| formula | space group | case | method | remark | result | measured |
|---|---|---|---|---|---|---|
| C20H10N2 | P-1 | at 2 GPa | SCC-DFTB+LJ (tight binding) | doubtful | hole mass (harmonic mean over directions) 6.865 m_e | - |
| cubic MgTaRuPt | F-43m | - | GGA-PBEsol | - | volume 15.4 Å³/atom | - |
| rhombohedral Zr3Te4 | R-3m | - | HSE | - | calculated band gap 0.00 eV | - |
| triclinic C7H9NO2S | P1 | at 1 GPa | SCAN+rVV10 | doubtful | mean electron effective mass 2.05 m_e | - |
| Ta3PdNi2 | P4/mmm | - | GGA-PBEsol | without LO-TO splitting | highest zone-center phonon frequency 232 cm-1 | - |
| rhombohedral SrLa2SnO6 | R3 | biaxially strained by +2% in the (0001) plane | HSE | - | calculated smallest direct gap 5.176 eV; energy relative to the unstrained cell 9.196 meV/atom; mean in-plane stress, positive in tension 4.810 GPa | - |
| hexagonal ZnS | P63/mmc | - | CHGNet 0.3.0 (machine-learned potential) | - | volume 16.8 Å³/atom | ZnS (16-layer polytype, P63mc): volume = 19.78 Å³/atom (diffraction) |
| Mo3Co2Cu3 | R32 | - | MACE-MPA-0 (machine-learned potential) | - | shear modulus (Hill average) 66.27 GPa; Young's modulus (Hill average) 180.8 GPa; elastic constant C11 292.0 GPa; elastic constant C12 179.6 GPa; elastic constant C13 188.2 GPa; elastic constant C33 304.4 GPa | - |
| monoclinic NbMn2Te6 | C2/m | biaxially strained by -1.6% in the (010) plane | PBEsol+DMFT | - | calculated band gap 0.00 eV | - |
| orthorhombic Ba4NiBiO8 | Cmmm | - | GGA-PBEsol | - | volume 15.7 Å³/atom | - |
| monoclinic VReSe4 | Cm | - | r2SCAN+rVV10 | - | volume 20.4 Å³/atom | - |
| monoclinic SrCa4MgSe6 | C2/m | - | PBEsol+D3 | doubtful: it includes the strain energy of another functional's geometry | formation energy -2.05 eV/atom | - |
| monoclinic ScBN2 | P21/m | - | SOGGA | - | calculated band gap 0.00 eV | - |
| trigonal CsKZn2Bi2 | P-3m1 | - | BLYP | - | formation energy -0.44 eV/atom | - |
| BaBiS3 | P-1 | - | r²SCAN | - | density of states within about 0.2 eV of the Fermi level 0.177 states/eV per atom | - |
| BaSrAu2S2F2 | P4mm | - | DFT-LDA | - | volume 18.4 Å³/atom | - |
| Na2OsRuF12 | C2 | - | GGA-PBEsol | - | lattice constant a 11.22 Å; lattice constant b 9.021 Å; lattice constant c 5.228 Å; density 4.010 g/cm³; mean distance to the nearest neighbour 1.934 Å; β of the conventional cell 117.7 ° | - |
| tetragonal Au3Cd4 | I4/mmm | - | PET-OMat-S (machine-learned potential) | without LO-TO splitting | highest zone-center phonon frequency 143 cm-1 | - |
| rhombohedral Sr3Bi2Se6 | R-3m | - | BEEF-vdW | - | hole mass (harmonic mean over directions) 0.682 m_e | - |
| hexagonal HfMo6P4 | P-6m2 | - | PBEsol+DMFT | - | largest lasting moment of a d shell in the paramagnet 0.143 μB; largest instantaneous moment of a d shell 1.762 μB; mass enhancement of the quasiparticles 1.112 | - |
| tetragonal Ti4Mn | I4/m | - | HSE | - | lowest optical phonon at the zone centre (negative if imaginary) 101.2 cm⁻¹ | - |
| NbW3Se5Te3 | P3m1 | -1.5% uniaxial strain along [0001] | r2SCAN+rVV10 | - | mean transverse strain 0.100 % | - |
| Ti4PbSiN2 | P2/m | - | r²SCAN | without LO-TO splitting | highest zone-center phonon frequency 625 cm-1 | - |
| orthorhombic Ta2W3Ga | Cmmm | using the Ta2W3Sn cell parameters | r²SCAN | - | density of states within about 0.2 eV of the Fermi level 0.623 states/eV per atom | - |
| orthorhombic FeIr2Co | Pmmn | - | GGA-PBEsol | - | longest distance from Fe to its first shell of neighbours 2.655 Å | - |
| rhombohedral CdInSbSe | R3m | - | SevenNet-l3i5 (machine-learned potential) | - | elastic constant C44 11.87 GPa; Poisson's ratio (Hill average) 0.357; longitudinal speed of sound in a polycrystal 3.310 km/s; transverse speed of sound in a polycrystal 1.560 km/s; elastic Debye temperature 162.0 K | - |
| monoclinic Co2Ag2Cu3 | Cm | - | HSE | - | density of states within about 0.2 eV of the Fermi level 0.263 states/eV per atom; spin polarisation near the Fermi level -12.86 %; largest spin moment on one atom 2.079 μB | - |
| orthorhombic C2Cl4N3P | Cmcm | - | HSE06+D3 | - | longest distance from C to its first shell of neighbours 1.332 Å | - |
| AcAuTeO6 | P312 | - | mBEEF | - | volume 15.2 Å³/atom | - |
| trigonal ordered Al0.75Ga0.25N | P3m1 | - | HSE | - | calculated band gap 4.72 eV | Al0.75Ga0.25N (alloy, wurtzite, P63mc): band gap = 5.25 eV (film, 300 K, deep-UV photoluminescence) |
| rhombohedral NaCdF3 | R3c | -2% axial strain in the [11-20] direction | r²SCAN | - | median energy of the optical transitions 12.88 eV; energy relative to the unstrained cell 1.004 meV/atom; uniaxial stress, positive in tension -1.071 GPa | - |
| tetragonal ordered Sn0.5Ge0.5Se2 | P-42c | - | MACE-MPA-0 (machine-learned potential) | without LO-TO splitting | highest zone-center phonon frequency 258 cm-1 | - |